Cd2Zn5S7 (space group R3m) | PET-OMat-S (machine-learned potential) | B0: 62 GPa
tetragonal Nb4Pt5Pd (space group P4/mmm, tetragonal) | PBEsol | B0: 250 GPa
rhombohedral RbRhS2 (space group R-3m, rhombohedral) | PBEsol | B0: 72 GPa
trigonal Hf3TaBi2As2 (space group P3m1, trigonal) | r²SCAN | B0: 118 GPa
tetragonal Na2SiSTe2 (space group I4mm, tetragonal) | PET-OMat-S (machine-learned potential) | B0: 27 GPa
hexagonal TiTe2 (space group P63/mmc, hexagonal) | r²SCAN+D3(BJ) | B0: 34 GPa; vs expt.: TiTe2 (1T, CdI2-type trigonal, P-3m1): bulk modulus 28.6 GPa (powder, high-pressure synchrotron XRD)
LaZrNi2Ge2 (space group P-3m1) | MACE-MPA-0 (machine-learned potential) | B0: 101 GPa
Fe8Co4PbGe3 (space group P-43m) | PBEsol | B0: 207 GPa